Within r²SCAN, LaTaTcO6 (No. 216) is found to have a volume of 13.5 Å³/atom.

Pd3InAs3 (No. 36) was studied in r²SCAN+rVV10, where its volume equals 18.3 Å³/atom.

Within r²SCAN, Y2Pt3Si (No. 26) is found to have a volume of 19.0 Å³/atom.

Within r²SCAN+rVV10, Mn4Fe3Sb3 (I4/mmm) is found to have a volume of 16.2 Å³/atom.

ScSbS3 (No. 62) was studied in r²SCAN+rVV10, where its volume equals 23.9 Å³/atom.

ScB3S6 (P-31c) was studied in r²SCAN+rVV10, where its volume equals 22.5 Å³/atom.

Within r²SCAN, MnPd7Be8 (No. 221) is found to have a volume of 11.1 Å³/atom.

Zr3Be4Si2 (No. 189) was studied in r²SCAN, where its volume equals 14.2 Å³/atom.

Within r²SCAN, La2Si2O7 (No. 12) is found to have a volume of 13.2 Å³/atom. When La2Si2O7 (P-1) is measured, the volume is 13.17 Å³/atom (diffraction).

Within r²SCAN, Ga2IrO5 (No. 12) is found to have a volume of 10.4 Å³/atom.

ordered Mg0.25Zn0.75Ni (No. 139) was studied in r²SCAN, where its volume equals 11.9 Å³/atom.

P2O2Te (No. 1) was studied in r²SCAN+rVV10, where its volume equals 19.1 Å³/atom.

Within r²SCAN+rVV10, W2Te3 (No. 148) is found to have a volume of 25.3 Å³/atom.

Within r²SCAN, NaCuF3 (P-1) is found to have a volume of 11.6 Å³/atom.

Within r²SCAN, BiNbO4 (No. 9) is found to have a volume of 18.6 Å³/atom. In experiments on BiNbO4 (P-1), the volume is 13.55 Å³/atom (diffraction).

Within r²SCAN, Mn3FeS4 (No. 31) is found to have a volume of 20.8 Å³/atom.